DFT results

[BLYP] KBiHf2O6 (Pmm2): volume = 14.8 Å³ per atom
[rev-vdW-DF2] h-BN, -2% strain applied along the [1-100] axis: volume = 8.8 Å³ per atom; vs experimental value: unstrained BN (P63/mmc): volume 9.04 Å³/atom (diffraction)
[PET-MAD-S 1.6 (machine-learned potential)] Ba4Nb2O9 (P6_3/m, #176): volume = 17.7 Å³ per atom
[DFT (PBE)] ZrAgZnC2 (I-4m2, #119), -2.4% (001) biaxial strain: volume = 18.6 Å³ per atom